Simulation summary

Crystal	Symmetry	Case	Functional	Remark	Result	lab value
WMo8	I4/mmm	neutral O interstitial, 27-atom cell, W-rich	BEEF-vdW	doubtful: it includes the strain energy of another functional's geometry	formation energy 0.65 eV	-
(11-20) SrRhO6I surface	P312	5.2 Å film	PBEsol	-	calculated smallest direct gap 0.700 eV	-
Cr2Se2ClI	Pmm2	-	rVV10	-	volume 24.7 Å³/atom	-
Zn6S3Se2Te	Cm	neutral Te self-interstitial, 36-atom cell, from the pure elements	PBEsol	-	formation energy 3.04 eV	-
(101) Zr2Sn surface	I4/mcm	4.4 Å film	optB88-vdW	-	work function 3.67 eV	-
Hf2TiTaN	P4/mmm	-	HSE06	-	density of states within about 0.4 eV of the Fermi level 0.473 states/eV per atom	-
Ag3AsO4	P-1	neutral O vacancy (site 3 of 4), 32-atom cell, from the pure elements	r²SCAN+D3(BJ)	-	formation energy 1.83 eV	-
ScAl2N3	I-4m2	substitutional Si on the Al site, 1 in 10	PBEsol	-	calculated widest gap near the Fermi level 2.216 eV; calculated gap between filled and empty levels 0.000 eV	-
Ca2Zn3	P4/mbm	-	PBEsol	without LO-TO splitting	highest zone-center phonon frequency 218 cm-1	-
(101) Nb5WMo4 surface	P4/mmm	12.5 Å film	rev-vdW-DF2	doubtful	density of states within about 0.2 eV of the Fermi level 0.914 states/eV per atom	-
Ti5Ga11	P4mm	Cd substituting for Ga (site 7 of 7), 9.09% Cd	PBEsol	-	density of states within about 0.4 eV of the Fermi level 0.431 states/eV per atom	-
KMnCl3	P21/m	-	PBEsol	not the ground state; doubtful	hole mass (harmonic mean over directions) 1.354 m_e	-
Mg5Zr4	I4/mmm	(100) surface, 9.8 Å film	r²SCAN+SOC	-	calculated band gap 0.00 eV	-
FeNiB2	P21/m	(010) surface, 7.5 Å film	PBEsol	-	surface energy 3.25 J/m2	-
NpO2F2	R-3m	sheet, 3 layers	HISS	-	hole mass (harmonic mean over directions) 4.492 m_e; largest spin moment on one atom 0.822 μB	-
(100) Ag5Se2S surface	Imm2	4.4 Å film	r2SCAN	doubtful: the cells may differ in a second way, such as a distortion that only some of them made, so their differences needn't come from the stated change	work function 5.44 eV	-
TaNiSi	P-62m	-	WC	-	density of states within about 0.4 eV of the Fermi level 0.682 states/eV per atom	-
Cd3ZnSe2Te2	Pm	substitutional Cl on the Se site (next to 3 Cd and 1 Zn), 1 in 8	r2SCAN	-	lattice constant a 7.278 Å; lattice constant b 4.428 Å; lattice constant c 7.632 Å; mean distance from the doped site to its 4 nearest neighbours 2.797 Å; change in volume per atom 1.540 %	-
Pd2AuSi4	R-3m	neutral Pd vacancy, 28-atom cell	PBEsol	-	density of states within about 0.4 eV of the Fermi level 0.332 states/eV per atom	-
(100) NbMoN surface	P4/nmm	10.8 Å film	PBEsol	-	density of states within about 0.2 eV of the Fermi level 0.527 states/eV per atom	-
AgCd2GaS4	Pmn21	substitutional Ni on the Ga site, 1 in 4	r2SCAN	doubtful	calculated widest gap near the Fermi level 0.737 eV	undoped AgCd2GaS4 (Pmn21): band gap = 2.28 eV (single crystal, 297 K, optical absorption edge)
In6AlSb7	Imm2	neutral Sb vacancy defect (site 1 of 4), 28-atom cell	r2SCAN	-	mean outward shift of the defect site's first shell of neighbours -0.321 Å; largest shift of a host atom 0.929 Å	-
double perovskite Sr2IrCuO6	-	-	r2SCAN	not the ground state	lattice constant a 5.393 Å; lattice constant c 8.400 Å; density 7.164 g/cm³; mean distance to the nearest neighbour 2.069 Å; shortest distance between two atoms 1.935 Å	-
(001) MnZrS3 surface	P21/m	14.4 Å film	HSE06	-	largest spin moment on one atom 4.466 μB	-
ScSbTe3	Pnma	(010) surface, 8.4 Å film	PBEsol	-	calculated smallest direct gap 0.534 eV	-
Ta2Fe6B	Fm-3m	neutral B vacancy defect, 36-atom cell	r2SCAN	-	density of states within about 0.4 eV of the Fermi level 0.721 states/eV per atom; spin polarisation near the Fermi level -75.28 %; largest spin moment on one atom 2.422 μB	-
W4Mo	I4/m	V substituting for Mo, 1 in 5	PET-MAD-S 1.6 (machine-learned potential)	-	substitution energy -0.43 eV	-
(010) Sr2Bi2O2Te3 surface	C2/m	4.2 Å film	r²SCAN+D4	-	surface energy 0.46 J/m2	-
(110) VMnRuCo surface	F-43m	8.2 Å film	r²SCAN+rVV10	doubtful	work function 4.81 eV	-
Te2SeO7	Pmn21	-	rVV10	-	lowest optical phonon at the zone centre (negative if imaginary) 52.13 cm⁻¹	-
wolframite-type ZnMoO4	-	substitutional As on the Zn site, 1 in 4	r²SCAN+D3(BJ)	doubtful	calculated widest gap near the Fermi level 1.339 eV	undoped ZnMoO4 (wolframite, P2/c): band gap = 3.22 eV
MoCr2	Fd-3m	W substituting for Cr, 1 in 16	LAK	doubtful: it includes the strain energy of another functional's geometry	substitution energy -0.09 eV	-